Computed values

With r2SCAN+rVV10, we obtain for Al₆GeTcSi₁₆O₄₈ (P1) (remark: the magnetic order is undecided) a highest magnetic moment on any atom of 1.58 μB, a μ_0M_s of 0.04 T and a min(E_non-FM) − EFM of 0.0 meV per magnetic atom.

Calculations on V₂PTe₂ (R3̄m) with r2SCAN+rVV10 (remark: the magnetic order is undecided) yield a highest magnetic moment on any atom of 1.34 μB, a μ_0M_s of 0.00 T and a magnitude of the spin polarisation of the Fermi-level density of states of 0.00 %.

Calculations on MoB₂O₄ (I4̄2d) with r2SCAN+U yield a highest magnetic moment on any atom of 2.33 μB, a μ_0M_s of 0.22 T and a min(E_non-FM) − EFM of -49 meV per magnetic atom.

With r2SCAN+U+rVV10, we obtain for NiLa₂O₄ (Cmce) a highest magnetic moment on any atom of 1.60 μB, a μ_0M_s of 0.00 T and a min(E_non-FM) − EFM of -126 meV per magnetic atom. Experiment gives it an ordered moment of 1.7 μB (for Ni, roughly, by neutron diffraction).

Calculations on V₂InCl₆ (P2/m) with r2SCAN+rVV10 yield a highest magnetic moment on any atom of 2.40 μB, a μ_0M_s of 0.00 T and a min(E_non-FM) − EFM of -13 meV per magnetic atom.

With PBEsol, we obtain for V₂GaO₄ spinel (Fd3̄m) a highest magnetic moment on any atom of 1.56 μB, a μ_0M_s of 0.00 T, a magnitude of the spin polarisation of the Fermi-level density of states of 0.00 % and a min(E_non-FM) − EFM of -221 meV per magnetic atom.

Calculations on Sn₅In₆Ni₆Co₃Rb₂ (R3m) with r2SCAN+rVV10 (remark: the magnetic order is undecided) yield a highest magnetic moment on any atom of 1.74 μB, a μ_0M_s of 0.12 T, a magnitude of the spin polarisation of the Fermi-level density of states of 6 % and a min(E_non-FM) − EFM of 0.0 meV per magnetic atom.

With r2SCAN, we obtain for Zr2Fe3Ni (P1) (remark: the magnetic order is undecided) a highest magnetic moment on any atom of 2.63 μB, a μ_0M_s of 0.73 T, a magnitude of the spin polarisation of the Fermi-level density of states of 12 % and a min(E_non-FM) − EFM of 3 meV per magnetic atom.

Calculations on TiNiSi (P-62m) with r2SCAN (remark: the magnetic order is undecided) yield a highest magnetic moment on any atom of 0.07 μB, a μ_0M_s of 0.05 T, a magnitude of the spin polarisation of the Fermi-level density of states of 19 % and a min(E_non-FM) − EFM of 1 meV per magnetic atom.

With r2SCAN, we obtain for In₂Fe₂O₇ (Fd3̄m) a highest magnetic moment on any atom of 1.82 μB, a μ_0M_s of 0.00 T and a min(E_non-FM) − EFM of -323 meV per magnetic atom.

With r2SCAN+rVV10, we obtain for VGaI₂Cl (Cmcm) (remark: the magnetic order is undecided) a highest magnetic moment on any atom of 2.54 μB, a μ_0M_s of 0.24 T and a min(E_non-FM) − EFM of 0.0 meV per magnetic atom.

With r2SCAN, we obtain for IrRe2O6 (P42/mnm) a highest magnetic moment on any atom of 0.55 μB, a μ_0M_s of 0.00 T, a magnitude of the spin polarisation of the Fermi-level density of states of 0.00 % and a min(E_non-FM) − EFM of -32.2 meV per magnetic atom.

Calculations on Fe7Co4Ga (P4/mmm) with r2SCAN (remark: the magnetic order is undecided) yield a highest magnetic moment on any atom of 3.08 μB, a μ_0M_s of 0.00 T, a magnitude of the spin polarisation of the Fermi-level density of states of 0.00 % and a min(E_non-FM) − EFM of -2 meV per magnetic atom.

With r2SCAN, we obtain for Co₁₁Fe₇ (Cmmm) a highest magnetic moment on any atom of 3.05 μB, a μ_0M_s of 2.33 T, a magnitude of the spin polarisation of the Fermi-level density of states of 54 % and a min(E_non-FM) − EFM of 34 meV per magnetic atom.

Calculations on Rh₉Co₂Fe (P3̄m1) with r2SCAN yield a highest magnetic moment on any atom of 3.39 μB, a μ_0M_s of 0.87 T, a magnitude of the spin polarisation of the Fermi-level density of states of 31 % and a min(E_non-FM) − EFM of 50 meV per magnetic atom.

With r2SCAN, we obtain for Cu₂Pt₁₃Ni₃ (P3̄1m) a highest magnetic moment on any atom of 1.23 μB, a μ_0M_s of 0.15 T, a magnitude of the spin polarisation of the Fermi-level density of states of 1 % and a min(E_non-FM) − EFM of -22 meV per magnetic atom.